* YCr₂AlO₆ (yttrium chromium aluminum oxide) (R3, no. 146), ordered R3 structure with 50% unlike-atom pairs: HSE (remark: not the ground state) cell volume per atom 10.2 Å^3/atom
* HfIrNiSi₂ (hafnium iridium nickel silicide) (Cccm, no. 66): GGA-PBEsol cell volume per atom 14.2 Å^3/atom
* ordered RbMo₀.₅W₀.₅Cl₆ (R3̄m, no. 166): GGA-PBEsol cell volume per atom 27.4 Å^3/atom
* C₆H₂B₂Cl₂Se₄ (P1̄, no. 2): r2SCAN+D3(BJ) cell volume per atom 19.1 Å^3/atom
* CuZnP2O7 (C2/m): SevenNet-l3i5 (machine-learned potential) (remark: not the ground state) cell volume per atom 11.4 Å^3/atom
* chalcopyrite silver aluminum selenide, under uniaxial strain of +0.5% in the [001] direction: HSE cell volume per atom 24.8 Å^3/atom; vs observed: unstrained AgAlSe2 (I-42d): volume = 23.83 Å³/atom (diffraction)
* intermetallic Mo₂Ni (I4/mcm, no. 140): GGA-PBEsol cell volume per atom 13.7 Å^3/atom
* C₄H₆N₄O₃S₂ (P1̄, no. 2), pressurized to 6 GPa: HSE06+D3(BJ) cell volume per atom 8.6 Å^3/atom; vs observed: C4H6N4O3S2 (P-1) at ambient pressure: volume = 10.81 Å³/atom (100 K, diffraction)
* intermetallic Ni₂AgCuIn₂ (P6̄m2, no. 187): HSE cell volume per atom 15.5 Å^3/atom
* Ta2NbW5 (Cmmm): GGA-PBEsol cell volume per atom 16.3 Å^3/atom
* TiMoSi₆C₈ (R3m, no. 160): PET-OMat-S (machine-learned potential) cell volume per atom 11.1 Å^3/atom
* intermetallic CrAl₈ (I4/mmm, no. 139): HSE (remark: doubtful) cell volume per atom 16.1 Å^3/atom
* intermetallic Ru₂Rh₂Co (R3m, no. 160): GGA-PBEsol cell volume per atom 12.9 Å^3/atom
* intermetallic Ag₂Al₃ (I4/mmm, no. 139): PET-OMat-S (machine-learned potential) cell volume per atom 16.9 Å^3/atom
* intermetallic Ti₈Cr (I4/mmm, no. 139): GGA-PBEsol cell volume per atom 15.9 Å^3/atom
* intermetallic WNi₄Al₃ (I4/mmm, no. 139), under uniaxial strain of -1% in the [001] direction: r²SCAN cell volume per atom 12.3 Å^3/atom
* Pu (Fddd), +2.4% biaxial strain in the (010) plane: HISS (remark: doubtful: it relaxed to a cell whose proportions differ from the given one's by over 8%) cell volume per atom 17.7 Å^3/atom; vs observed: unstrained Pu (P21/m): volume = 20.03 Å³/atom (diffraction)
* Sn₈Ge₃Pb₅ (Pm, no. 6): GGA-PBEsol cell volume per atom 34.2 Å^3/atom
* silicon diselenide (SiSe₂) (P3̄m1, no. 164): r2SCAN+D4 cell volume per atom 21.7 Å^3/atom; vs observed: SiSe2 (Ibam): volume = 28.28 Å³/atom (diffraction)
* Mg7Tl (P-6m2): DFT-LDA cell volume per atom 21.8 Å^3/atom
* Nb₂AlC MAX phase: r²SCAN cell volume per atom 14.6 Å^3/atom
* Sc4Sb2PTe (P4/mmm): PET-OMAD-S (machine-learned potential) cell volume per atom 22.9 Å^3/atom
* intermetallic SrLaRu₂Pb₂ (P4mm, no. 99): GGA-PBEsol cell volume per atom 25.7 Å^3/atom
* CsYbS₂ (cesium ytterbium sulfide) (P6₃/mmc, no. 194): GGA-PBEsol cell volume per atom 26.9 Å^3/atom